DFT results

Q: What does DFT (PBEsol) give for the Sc5TiIn6(001) surface (Immm) (19.9 Å thick)?
A: The vacuum work function is 3.84 eV.

Q: What does DFT (PBEsol) give for the CoNi(11-20) surface (P-6m2) (3.7 Å thick)?
A: The vacuum work function is 4.66 eV.

Task: estimate the DFT (PBEsol) result for the MnFe3Ni(110) surface (I4mm) (3.9 Å thick) (remark: doubtful).
Answer: vacuum work function 4.78 eV

Q: What does HSE06+D3(BJ) give for a 2D sheet of NbSn2S6 (P-31m) (2-layer slab) (remark: doubtful: the cells may differ in a second way, such as a distortion that only some of them made, so their differences needn't come from the stated change)?
A: The vacuum work function is 5.98 eV.

Task: estimate the DFT (r2SCAN) result for the (100) surface of Y2Pd2Au (P4/mbm) (14.8 Å film).
Answer: vacuum work function 3.38 eV

Task: estimate the hybrid DFT (HSE06) result for the ordered Hf0.25Zr0.5Ti0.25N(110) surface (P4mm) (4.5 Å thick).
Answer: vacuum work function 2.55 eV

Task: estimate the DFT (r2SCAN) result for the (100) surface of Mg3Ru (I4/mmm) (6.1 Å film) (remark: doubtful: the cell's symmetry or starting geometry may have kept it from a lower structure).
Answer: vacuum work function 3.77 eV

Q: What does HSEsol+SOC give for a slab cut parallel to the (100) plane of W5Mo4 (ca. 9 Å thick)?
A: The vacuum work function is 4.05 eV.

Task: estimate the DFT (r2SCAN) result for a slab cut parallel to the (100) plane of Zn2In3 (approx. thickness 11 Å, Al instead of the outermost In).
Answer: vacuum work function 4.35 eV

Q: What does BEEF-vdW give for the Nb5Mo4(101) surface (I4/mmm) (12.1 Å thick)?
A: The vacuum work function is 3.97 eV.

Q: What does r²SCAN+D3(BJ) give for the RuP3(001) surface (P-1) (18.1 Å thick)?
A: The vacuum work function is 5.23 eV.

Q: What does TM give for the ZrCoNiSn(110) surface (F-43m) (11.0 Å thick)?
A: The vacuum work function is 4.01 eV.

Q: What does HSE12s give for the (100) surface of Mn2Fe5 (P-1) (8.7 Å film)?
A: The vacuum work function is 3.94 eV.

Q: What does optB86b-vdW give for the (11-20) surface of wurtzite MnTe (P63mc) (6.6 Å film) (remark: not the ground state)?
A: The vacuum work function is 4.86 eV.
Measurements on MnTe (P63mc) find a work function of 4.2 eV (film, UPS).

Q: What does DFT (r2SCAN) give for the (001) surface of ZrTi2Nb6 (C2/m) (14.0 Å film)?
A: The vacuum work function is 4.48 eV.

Task: estimate the hybrid DFT (HSE06) result for the (010) surface of TiTaMo3 (Fmm2) (9.1 Å film).
Answer: vacuum work function 4.72 eV

Q: What does vdW-DF3-opt2 give for the (110) surface of HfNiGe (F-43m) (6.1 Å film)?
A: The vacuum work function is 4.45 eV.

Task: estimate the DFT (r2SCAN) result for the NbRh(001) surface (P2/m) (4.5 Å thick).
Answer: vacuum work function 4.51 eV

Q: What does DFT (r2SCAN) give for the CoPt2Cu(11-20) surface (R3m) (5.3 Å thick)?
A: The vacuum work function is 4.96 eV.

Q: What does DFT (r2SCAN) give for the (001) surface of Ni8ZnSi2 (Immm) (10.6 Å film)?
A: The vacuum work function is 4.99 eV.

Q: What does MS-PBEl give for the Sc3Ga(311) surface (Pm-3m) (7.8 Å thick)?
A: The vacuum work function is 3.25 eV.

Q: What does DFT (PBEsol) give for the (10-10) surface of ZrNiGa (P-62m) (11.8 Å film)?
A: The vacuum work function is 3.86 eV.

Task: estimate the DFT (PBEsol) result for the MoFe2Pt3(101) surface (P4/mmm) (10.5 Å thick).
Answer: vacuum work function 4.79 eV

Task: estimate the DFT (r2SCAN) result for the (001) surface of Ag2Cu7 (I4/mmm) (15.2 Å film).
Answer: vacuum work function 4.36 eV